DFT results

The (11-20) surface of SrBiSbO6 (P312) (10.9 Å film) was studied in DFT (PBEsol), where its computed bandgap energy equals 1.17 eV.
Within r2SCAN meta-GGA, the point defect Sn_Al (4-fold site) in ScAl₃C₃ (P6₃/mmc) (substituted fraction x = 1/18) is found to have an energy of substitution of 2.86 eV.
Experimentally, InSb (F-43m) has a shear modulus of 22.1 GPa (isotropic average of measured elastic constants), a Young's modulus of 61.9 GPa (zincblende, isotropic polycrystal average), a C11 of 67.2 GPa (single crystal, 298 K, adiabatic), a C12 of 37.88 GPa (zincblende, extrapolated to 0 K from 4.2 K, at 10 MHz, ultrasound), a C44 of 30.19 GPa (zincblende, single crystal, 298 K, adiabatic) and a Poisson's ratio of 0.298 (isotropic average of measured elastic constants). Within DFT (PBE), zinc-blende InSb (remark: doubtful: the k-mesh, or the interpolation on it, may be too coarse) is found to have a modulus of rigidity (Hill average) of 13.74 GPa, an E_VRH of 36.64 GPa, a stiffness matrix element C11 of 50.22 GPa, a stiffness matrix element C12 of 29.95 GPa, a stiffness matrix element C44 of 16.84 GPa and a Poisson's ratio (Voigt–Reuss–Hill average) of 0.334.
Within r2SCAN meta-GGA, the point defect Hf_Ti⁰ in Hf₂ZrTiO₈ (I4̄) (supercell of 48 atoms) is found to have a computed largest spacing between adjacent energy levels near the Fermi level of 3.864 eV and a computed electronic gap between occupied and empty levels of 3.864 eV.
When NiSi (Pnma) is measured, the volume is 12.09 Å³/atom (diffraction). MnP-type NiSi was studied in DFT (PBE), where its volume per atom equals 12.2 A^3/atom.
Within revTPSS, the (11-20) surface of CdHgSeTe (R3m) (8.9 Å film) (remark: doubtful: it includes the strain energy of another functional's geometry) is found to have a surface energy of 0.14 J m-2.
Within DFT (PBE), a neutral Li interstitial in Li (Im-3m) (32-atom cell, from the pure elements) is found to have a defect formation enthalpy ΔH_f of 0.62 eV.
The point defect N_C⁰ in Cs₂LiIrC₆N₆ (Fm3̄m) (supercell of 32 atoms) was studied in HSE06 hybrid DFT (remark: doubtful: the cell's symmetry or starting geometry may have kept it from a lower structure), where its computed largest spacing between adjacent energy levels near the Fermi level equals 4.526 eV and its computed electronic gap between occupied and empty levels equals 1.768 eV.
Ti₂MoAl (Fm3̄m) was studied in DFT (PBE) (remark: doubtful: it includes the strain energy of another functional's geometry), where its enthalpy of formation equals -0.31 eV atom⁻¹.
Within SevenNet-l3i5 (machine-learned potential), TiVO₄ (I4̄m2) is found to have a stiffness matrix element C11 of 155.3 GPa, a stiffness matrix element C12 of 235.1 GPa, a stiffness matrix element C13 of 113.2 GPa, a stiffness matrix element C33 of 161.5 GPa and a stiffness matrix element C44 of 36.29 GPa.
Within PBE+D3(BJ), the point defect Ga_S⁰ in Ga₄TeSe₂S (P3m1) (supercell of 32 atoms) (remark: doubtful) is found to have a total spin magnetic moment of the cell of 0.982 Bohr magnetons and a maximum atom-resolved spin moment of 0.122 Bohr magnetons.
Within PBE+D3(BJ), MoReS₄ (Cm) is found to have a volume per atom of 17.1 A^3/atom.
the PtInGa(110) surface (F4̄3m) (8.7 Å thin film) was studied in DFT (PBEsol), where its surface energy equals 0.99 J m-2.
Within rSCAN, L12 LaPb₃ (Pm3̄m) (remark: doubtful: the average over energy may be far from the value at the Fermi level itself, and can even change the other way) is found to have a density of electronic states g(E) within roughly 0.4 eV on either side of the Fermi level of 0.587 states/eV per atom.
the HfZrO₄(001) surface (P2₁) (5.2 Å thin film) was studied in DFT (PBE), where its ionisation energy equals 3.88 eV.
Within DFT (PBEsol), the point defect Zn_Ga (site 2 of 2) in ScInGa₂O₆ (R3) (12.5% Zn substitution) is found to have a unit cell dimension a of 5.216 Å, a unit-cell edge length c of 13.94 Å, a doped-site bond distance d_avg, averaged over the 6 nearest neighbours of 2.088 Å and a relative change in volume per atom of 0.531 %.
Within PET-MAD-S 1.6 (machine-learned potential), Cd₆S₄TeSe (Cm) (remark: doubtful: the cell and its end members may not have kept one structure) is found to have a mixing energy relative to Cd₃S₂Te and Cd₃S₂Se in the C2/m structure of 5.036 meV/atom.
Within SevenNet-l3i5+D3(BJ) (machine-learned potential), Mg₃Zn₂CdS₃Se₃ (P31m) is found to have an enthalpy of formation of -1.05 eV atom⁻¹.
Within DFT (PBE), the point defect Mg_Cd⁰ in MgCdTe₂ (R3m) (relative to the pure elements, supercell of 28 atoms) is found to have a defect formation enthalpy ΔH_f of -0.84 eV.
The point defect Te_Se⁰ in Ga₂TeSe (P6₃mc) (relative to the pure elements, supercell of 72 atoms) was studied in PET-OMat-S (machine-learned potential) (remark: doubtful: it includes the strain energy of another functional's geometry), where its defect formation enthalpy ΔH_f equals 0.46 eV.
Sc₃InGaN₅ (R3m) was studied in HSEsol, where its computed bandgap energy equals 2.18 eV.
The point defect Te_S⁰ (site 1 of 2) in Ga₄TeSeS₂ (P3m1) (relative to the pure elements, supercell of 32 atoms) was studied in DFT-LDA (remark: doubtful: it includes the strain energy of another functional's geometry), where its defect formation enthalpy ΔH_f equals 0.76 eV.
The (010) surface of CaSn (Cmcm) (22.6 Å film) was studied in DFT-LDA, where its surface energy equals 0.50 J m-2.
Within r2SCAN meta-GGA, WMo₃Si₈ (C2/m) is found to have a unit cell dimension a of 8.448 Å, a cell length b of 3.206 Å and a unit-cell edge length c of 12.40 Å.
A 2D slab of CrWMo₂As₄I₄ was studied in revPBE (remark: doubtful: it includes the strain energy of another functional's geometry), where its enthalpy of formation equals 0.20 eV atom⁻¹.
Within r2SCAN meta-GGA, Cs3Sr2PbCl9 (P-3m1) (remark: doubtful) is found to have a hole eff. mass (directional harmonic avg.) of 2.222 m₀.
Hf₅ZrN₆ (C2/m) was studied in r2SCAN meta-GGA, where its enthalpy of formation equals -1.99 eV atom⁻¹.
Within r2SCAN meta-GGA, MnCu₂ (P3̄m1) is found to have a density of electronic states g(E) within roughly 0.2 eV on either side of the Fermi level of 0.960 states/eV per atom and a mean magnitude of the group velocity on the Fermi surface of 3.630 10⁵ m/s.
Within DFT-LDA, the MgZnSe₂(112̄0) surface (R3m) (16.6 Å thin film) (remark: doubtful: it includes the strain energy of another functional's geometry) is found to have a surface energy of 0.51 J m-2.
The point defect La_Y in YB₆ (Pm3̄m) (substituted fraction x = 1/8) was studied in MACE-MPA-0 (machine-learned potential), where its energy of substitution equals -1.09 eV.
Within r2SCAN meta-GGA, the point defect P_Si (site 3 of 3) in GeSi₃ (P6̄m2) (4.17% P substitution) is found to have a unit cell dimension a of 3.872 Å, a unit-cell edge length c of 12.71 Å, a doped-site bond distance d_avg, averaged over the 4 nearest neighbours of 2.387 Å and a relative change in volume per atom of -0.324 %.
Within r2SCAN meta-GGA, the point defect P_Si (site 6 of 7) in Sn₂Ge₃Si₇ (P3m1) (4.76% P substitution) is found to have a density of electronic states g(E) within roughly 0.4 eV on either side of the Fermi level of 0.132 states/eV per atom.